{"compound": "BaPd₅", "space_group": "P6/mmm", "system": "(213̄2) slab", "method": "r²SCAN", "work function [eV]": 3.81}
{"compound": "La₃SiN", "space_group": "Pnma", "system": "compare: mixture", "method": "RPBE against the same mixture relaxed again", "energy in RPBE above the mixture of its competing phases [meV per atom]": 25}
{"compound": "LiSr₇W₁₆O₄₈", "space_group": "P1", "method": "r²SCAN+U", "bulk modulus [GPa]": 83}
{"compound": "KAg2PS4", "space_group": "I-42m", "method": "r²SCAN+rVV10", "density [g/cm³]": 3.89, "energy above competing phases [meV/atom]": -22, "cohesive energy [eV/atom]": 3.48}
{"compound": "Ba₂ZnN₂", "space_group": "I4/mmm", "method": "r²SCAN", "volume [Å³ per atom]": 22.5, "lab value": "volume = 22.51 Å³/atom (diffraction)"}
{"compound": "Pr₂Co₂Al", "space_group": "Immm", "method": "r²SCAN", "volume [Å³ per atom]": 21.0, "lab value": "volume = 20.26 Å³/atom (diffraction)"}
{"compound": "MgZrAg", "space_group": "P4/nmm", "method": "r²SCAN", "net magnetic moment [μB per atom]": 0.00}
{"compound": "FeGa₇Mo₈O₃₂", "space_group": "Fmm2", "method": "r²SCAN+U", "largest atomic moment [μB]": 3.98, "magnetisation [T]": 0.00, "lead of parallel spins over the best other order [meV per magnetic atom]": -21}
{"compound": "SnSi₂O₆", "space_group": "C2/c", "method": "HSE", "calculated band gap [eV]": 5.30}
{"compound": "Zn₂GeSe₄", "space_group": "I4̄2m", "method": "r²SCAN", "binding energy of a hydrogen-like donor [meV]": 36.5, "orbital radius of a hydrogen-like donor [Å]": 20.7, "static permittivity that screens a point charge": 9.5}
{"compound": "B3 BeS", "method": "r²SCAN+rVV10", "net magnetic moment [μB per atom]": 0.00}
{"compound": "K₂AsP₂", "space_group": "Fmmm", "method": "r²SCAN", "holes' distance to the next band at their edge [eV]": 1.16}
{"compound": "LuZnFeO₄", "space_group": "R3m", "method": "r²SCAN+U", "calculated band gap [eV]": 2.04}
{"compound": "Bi(N3)3", "space_group": "R-3", "method": "r²SCAN+rVV10", "bulk modulus [GPa]": 25}
{"compound": "Li7Nb12O24", "space_group": "P-1", "system": "(001) surface", "method": "RPBE", "adsorption energy of H by RPBE [eV]": 0.189}
{"compound": "La₃B₂N₅", "space_group": "P2₁/c", "method": "r²SCAN", "shear modulus [GPa]": 71, "Young's modulus [GPa]": 180}
{"compound": "Mn13Fe2", "space_group": "P-1", "system": "(001) surface", "method": "r²SCAN", "work function [eV]": 4.31}
{"compound": "SrPd₃Bi₂", "space_group": "C2/m", "method": "r²SCAN", "formation energy [eV per atom]": -0.55}
{"compound": "V₆IrAl", "space_group": "Pm3̄", "system": "(312) slab", "method": "r²SCAN", "work function [eV]": 4.03}
{"compound": "NbSeS", "space_group": "Pnnm", "method": "r²SCAN+rVV10", "exfoliation energy [meV/Å²]": 22.9, "exfoliation energy without the dispersion term [meV/Å²]": 4.9}
{"compound": "Ga2GeS", "space_group": "I-42d", "method": "the study of doping limits (r²SCAN, against HSE06's band edges)", "n-type doping limit below the conduction-band bottom [eV]": 0.29, "p-type doping limit above the valence-band top [eV]": 0.21, "lower doping limit [eV]": 0.21}
{"compound": "Zn₄TeSe₃", "space_group": "P4̄3m", "method": "HSE06+D3", "volume [Å³ per atom]": 23.5}
{"compound": "monoclinic MoO2", "space_group": "P21/c", "method": "r²SCAN", "density [g/cm³]": 6.47, "energy above competing phases [meV/atom]": -56, "cohesive energy [eV/atom]": 5.88, "states at Fermi level [per eV per atom]": 0.16, "lab value": "density = 6.47 g/cm³ (distorted rutile), cohesive energy = 6 eV per atom (heat of atomization of crystalline solid)"}
{"compound": "Mg2ZnO3", "space_group": "Immm", "method": "G0W0 with spin-orbit coupling", "calculated band gap [eV]": 5.71}
{"compound": "Hg7In32MoSe24", "space_group": "P1", "method": "r²SCAN+rVV10", "density [g/cm³]": 6.63, "energy above competing phases [meV/atom]": 115, "cohesive energy [eV/atom]": 2.89, "states at Fermi level [per eV per atom]": 0.09}
{"compound": "Ti5CN4", "space_group": "R-3m", "system": "(10-110) surface", "method": "RPBE", "adsorption energy of N by RPBE [eV]": 0.16}
{"compound": "ZnIn₂SnP₄", "space_group": "I4̄2m", "system": "(102) slab", "method": "r²SCAN", "ionization potential [eV]": 5.37}
{"compound": "Ti₃Sn₂O₁₀", "space_group": "P4₂/mnm", "method": "r²SCAN+rVV10", "shear modulus [GPa]": 109, "Young's modulus [GPa]": 282}
{"compound": "2H-SiC", "space_group": "P63mc", "method": "r²SCAN", "density [g/cm³]": 3.22, "energy above competing phases [meV/atom]": -295, "cohesive energy [eV/atom]": 6.44, "lab value": "density = 3.2 g/cm³ (2H wurtzite, single crystal, X-ray density, X-ray diffraction); SiC (β (cubic), F-43m): cohesive energy = 6.34 eV per atom"}
{"compound": "β-Ta₃Ge", "method": "OFR2", "volume [Å³ per atom]": 17.0}
{"compound": "MgZnSe₂", "space_group": "P4̄m2", "system": "Sn_Se", "method": "the study of a defect (r²SCAN+rVV10, against HSE06's band edges)", "defect's formation energy in mid-gap, under the growth that favours it [eV]": 2.90}
{"compound": "Al₈SbAs₇", "space_group": "F4̄3m", "method": "HSE", "formation energy [eV per atom]": -0.56}